Calculated properties

A randomly mixed alloy of Sr<sub>2</sub>Mg<sub>0.5</sub>Ca<sub>0.5</sub>WO<sub>6</sub> (I4/m) was studied in r2SCAN (remark: The cell didn't keep the structure that is given, since the atoms of one kind of site moved 0.32 Å together, so its values are those of a distorted form), where its atomic volume equals 13.1 A^3/atom.
A randomly mixed alloy of Ba<sub>2</sub>Mg<sub>0.5</sub>Zn<sub>0.5</sub>TeO<sub>6</sub> (Fm-3m) was studied in r2SCAN, where its atomic volume equals 13.5 A^3/atom.
layered perovskite Ti<sub>2</sub>Ca<sub>3</sub>O<sub>7</sub> was studied in r2SCAN, where its atomic volume equals 11.9 A^3/atom.
Cs<sub>2</sub>GeSe<sub>3</sub> (C2/m) was studied in r²SCAN+rVV10, where its atomic volume equals 37.0 A^3/atom.
Within r2SCAN, Rh<sub>2</sub>KP<sub>2</sub> (I4/mmm) is found to have an atomic volume of 20.0 A^3/atom. Experimentally, it has a volume of 19.59 Å³/atom (diffraction).
Within r2SCAN, Sc<sub>3</sub>AsS<sub>2</sub> (P-3m1) is found to have an atomic volume of 18.6 A^3/atom.
Within r²SCAN+rVV10, a random alloy of Ba0.312Sr2.688GeO (Pnma) is found to have an atomic volume of 26.0 A^3/atom.
ScCoAg<sub>2</sub>F<sub>7</sub> (Imma) was studied in r²SCAN+U, where its atomic volume equals 14.0 A^3/atom.